r2SCAN meta-GGA gives SrLaCo (space group Cmcm) a formation energy from the elements of 0.11 eV atom⁻¹.
PBEsol+D3(BJ) gives monoclinic Cd2ZnMgTeSe3 (space group Cm, No. 8) a direction-averaged hole mass mh (harmonic mean) of 0.237 m_0.
HSE06 hybrid DFT gives KRhSe2 (space group R3m) (-1.5% biaxial strain in the (0001) plane) a lattice parameter along the a axis of 3.762 Å, a lattice parameter c of 21.98 Å, a mass density of 5.545 g/cc, a mean nearest-neighbour distance of 2.685 Å, a shortest Se–neighbor distance in the first coordination shell of 2.500 Å and a longest Se–X distance (X = first-shell neighbor) of 2.503 Å.
PBEsol+D3(BJ)-ATM predicts that K4TeSe (space group P4/mmm) has a lowest ω_opt(Γ) (< 0 if imaginary) of 65.08 cm-1, a mean high-frequency relative permittivity of 3.484, a directionally averaged long-wavelength refractive index of 1.867 and a birefringence Δn (ne − no) of 0.003.
MACE-MPA-0 (machine-learned potential) gives trigonal AlIn2P2Sb (space group P3m1, No. 156) (remark: without LO-TO splitting) a highest optical phonon frequency at Γ of 330 cm-1.
HSE06 hybrid DFT gives ZrNbRu (space group I4mm) a density of states within about 0.2 eV of the Fermi energy of 0.296 states/eV per atom, an average vF of 7.473 10⁵ m/s, a Hill shear modulus of 100.1 GPa, a modulus of elasticity (Hill average) of 256.1 GPa, a c11 of 368.2 GPa and a c12 of 102.3 GPa.
DFT (PBEsol) predicts that ε1-copper germanide ((010) plane strained biaxially by +3%, remaining dimensions unchanged) has a lowest ω_opt(Γ) (< 0 if imaginary) of 88.66 cm-1.
MACE-MPA-0 (machine-learned potential) gives monoclinic lanthanum ditelluride (LaTe2) (space group C2/m, No. 12) (+1.5% strain applied along the [100] axis) an energy relative to the unstrained structure of 0.395 meV per atom and an axial stress under uniaxial loading (tensile positive) of 0.212 GPa.
DFT (PBEsol) gives InB5P4As2 (space group P3m1) a formation energy from the elements of -0.20 eV atom⁻¹.
GW (G₀W₀@HSE06) gives cubic cadmium(II) fluoride (-1.5% strain applied along the [111] axis) a theoretical minimum direct energy gap of 7.187 eV. Experiment gives unstrained CdF2 (Fm-3m) a smallest direct gap of 8.4 eV.
SCAN+rVV10 predicts that V6Mo3TiCr2 (space group Immm) has a density of states within about 0.4 eV of the Fermi energy of 1.120 states/eV per atom.
WC gives orthorhombic ordered Mg0.25Cd0.75Te (space group Pmm2, No. 25) (sheared by +2.4% between the [001] and [010] axes) a theoretical VBM–CBM gap of 1.02 eV.